First-principles data

orthorhombic ZrYB4 in Immm, No. 71 | PBEsol | E_form -0.83 eV per atom
cubic PdRuYLa in F-43m, No. 216 | HSE06 | calculated VBM–CBM gap 0.00 eV
hexagonal MoGe2 in P6222, No. 180 | r2SCAN | atomic volume 15.0 Å^3/atom; vs experimental value: MoGe2 (Pnma): volume 15.65 Å³/atom (diffraction)
cubic InZrLiCa in F-43m, No. 216 | HSE12s+SOC | elastic stiffness constant C44 44.22 GPa | Poisson's ratio from the Hill-averaged bulk and shear moduli 0.236 | vL (polycrystal) 4.689 km/s | vt (polycrystal) 2.757 km/s | Debye temperature from elastic constants 315.2 K
tetragonal RhW in P4/mmm, No. 123 | r2SCAN+rVV10 | (ρλ)_ab 7.422 10⁻¹⁶ Ω m² | ρλ product along [001] 8.639 10⁻¹⁶ Ω m²
ScAlWO6 in P-31c | vdW-DF3-opt1 | CBM effective mass 2.01 m0
monoclinic ordered InSb0.25P0.75 in Cm, No. 8 | r2SCAN | ρ_calc 5.006 g/cc | average nearest-neighbor distance ⟨dNN⟩ 2.595 angstrom | a 15.90 angstrom | b 4.282 angstrom | cell length c 7.411 angstrom | β (conventional cell) 117.7 deg
ilmenite-type ZnSiO3, at p = 2.5 GPa | HISS | calculated VBM–CBM gap 7.32 eV
monoclinic ordered Sr0.5Ca0.5S2 in P2/c, No. 13 | HSE06 | E_form -1.47 eV per atom
Na2Ga2Se3Te in C2, on the lattice of Ag2Ga2Se3Te | PET-OMat-S (machine-learned potential) (remark: without LO-TO splitting) | highest Γ-point phonon frequency 241 cm^-1
tetragonal IrSc4Mg3 in P4/mmm, No. 123 | r2SCAN | E_form -0.33 eV per atom
NiCd3O4 in Pmmm | HSE06 | total magnetic moment per atom 0.00 Bohr magnetons per atom
rhombohedral ordered ZnSi0.5Ge0.5Se3 in R3, No. 146, uniaxial strain ∥ [0001]: +1.5%, transverse dimensions constant | HSE06+D3(BJ) | calculated minimum direct band gap 1.157 eV | strain energy 0.679 meV per atom | σ (uniaxial, tension positive) 0.660 GPa
In2Ga3Al2P7 in R3m, on the lattice of In2Ga3Al2As7 | HISS | calculated VBM–CBM gap 1.67 eV
tetragonal TaTi2YO8 in I-4m2, No. 119 | PBEsol | bulk elastic modulus 196 GPa
hexagonal HgP2 in P63/mmc, No. 194, at p = 8 GPa | r2SCAN+D3(BJ) (remark: doubtful: it relaxed to a cell whose proportions differ from the given one's by over 8%) | atomic volume 18.0 Å^3/atom
rhombohedral ordered Cd0.2Hg0.4Zn0.4Se in R3m, No. 160 | PET-OMAD-S (machine-learned potential) | bulk elastic modulus 54 GPa
CsCl-type CsH in Pm-3m | HSE06 | calculated VBM–CBM gap 3.58 eV; vs experimental value: CsH (Fm-3m): band gap 4.4 eV (at zero pressure)
Zr4Si3GeTe2Se2 in Fmm2 | MACE-MPA-0 (machine-learned potential) (remark: doubtful: it relaxed to a cell whose proportions differ from the given one's by over 8%) | bulk elastic modulus 98 GPa
Pt3Ni2Cd in P4/mmm | PBEsol | elastic stiffness constant C13 191.3 GPa | elastic stiffness constant C33 264.4 GPa | elastic stiffness constant C44 93.55 GPa | largest atomic spin magnetic moment 0.680 μ_B | Poisson's ratio from the Hill-averaged bulk and shear moduli 0.350 | vL (polycrystal) 4.437 km/s
MgTe in F-43m | PBEsol | average high-frequency dielectric constant 5.583 | Tr(κL)/3 at room temperature 10.85 W m-1 K-1 | κl,avg (300 K, no isotope scattering) 11.19 W m-1 K-1 | directionally averaged long-wavelength refractive index 2.363 | optical anisotropy Δn (ne − no) 0.000
SrCaCuGa in Amm2 | HISS | electronic density of states near the Fermi level (within about 0.2 eV) 0.611 states/eV per atom | ⟨vF⟩ 5.122 10⁵ m/s
WMo2Pt in P4/mmm | LDA | calculated VBM–CBM gap 0.00 eV
SrRuGa in P4/nmm | HSE06 | E_form -0.36 eV per atom